DFT results

crystal; space group; case; functional; remark; result; experimental value
CsI (caesium iodide); Fm-3m; (0 0 1) facet, thickness t = 3.8 Å; HSE06@PBE; -; electron affinity 1.3 eV; CsI (Pm-3m): electron affinity = 0.1 eV
SnZrHf2Pb4O12; Amm2; -; DFT-r2SCAN; -; formation energy -2.5 eV per atom; -
TiVO4 (titanium vanadium oxide); P-42_1m; (1 0 0) facet, thickness t = 4.6 Å; DFT-r2SCAN; -; work function 5.5 eV; -
CdSnP2; R3m; (11-20) surface, 6.2 Å film; DFT-PBEsol; -; work function 5.1 eV; -
ordered Sn0.25Ge0.75; P6_3mc; -; DFT-PBE; -; computed gap between filled and empty levels 0.000 eV; -
intermetallic FeRu; P4/mmm; -; DFT-PBE; -; volume 12 Å³ per atom; -
ordered Hf0.5Zr0.5S2; Pc; -; DFT-r2SCAN; -; "hole mass (harmonic mean over directions) 0.416 m_e; highest zone-centre vibration of the computed cell 380.9 cm⁻¹"; -
C16 NiZr2; -; -; DFT-PBE; -; formation energy -0.3 eV per atom; formation enthalpy = -93.5 kJ/mol, or -0.323 eV per atom (by direct synthesis calorimetry)
In3GaTe2Se2; P3m1; I substituting for Te (next to 3 Ga), 1 in 8; PET-OMat-S+D3(BJ) (machine-learned potential); -; substitution energy 0.0 eV; -
Li3In2CoO6 (lithium indium cobalt oxide); C2/m; -; DFT-PBEsol; doubtful; hole mass (harmonic mean over directions) 4.847 m_e; -
LaNbO4; I41/a; (001) surface, 11.7 Å film; DFT (LDA); -; electron affinity 3.4 eV; -
ordered BeSi0.5Ge0.5AsP; P1; -; SevenNet-0 (machine-learned potential); -; bulk modulus 69 GPa; -
Sc2Ge2S5; P-3m1; sheet, 1 layer; rev-vdW-DF2; -; ionization energy 6.2 eV; -
intermetallic Mg5Pb; R32; neutral magnesium vacancy (next to 9 Mg and 3 Pb), 24 atoms/cell; TPSS; doubtful; density of states within about 0.4 eV of the Fermi level 0.441 states/eV per atom; -
SnSiGe2; C2/m; (001) surface, 7.1 Å film, hydrogen-capped; DFT-PBE; -; "distance between the film's outermost nuclei other than H 6.667 Å; shortest distance between two atoms other than H 2.411 Å"; -
HfNBr (hafnium nitride bromide); Pmmn; 2D sheet, layer count 1; r2SCAN+rVV10; -; computed smallest direct gap 2.531 eV; -
ordered AlP0.25As0.5Sb0.25; R3m; -; DFT-PBEsol; -; electron effective mass 0.33 electron masses; -
intermetallic NbNi2In; P4/mmm; (1 1 0) facet, thickness t = 8.9 Å; DFT-PBEsol; -; "mean distance to the nearest neighbour 2.512 Å; distance between the film's outermost nuclei 7.106 Å; shortest distance between two atoms 2.396 Å"; -
ordered In0.5Al0.5N; P3m1; neutral indium vacancy, 36-site supercell, all Δμ = 0 relative to the elemental phases; PET-OMat-S (machine-learned potential); -; formation energy 5.7 eV; -
ZrPtSi; F-43m; (110) surface, 4.3 Å film; DFT-PBEsol; -; work function 3.5 eV; -
lithium niobate-type magnesium titanium trioxide; -; -; DFT-PBEsol; -; electron effective mass 1.79 electron masses; -
GaTlSSe; -; 2D sheet; DFT-PBE; doubtful; electron affinity 4.8 eV; -
AlZr2N MAX phase; -; carbon substitutional on nitrogen, sublattice concentration 1/8; WC; doubtful: it includes the strain energy of another functional's geometry; substitution energy 2.1 eV; -
intermetallic Nb2WMo2; R-3m; (10-11) facet, thickness t = 11.3 Å; DFT-PBE; -; work function 3.4 eV; -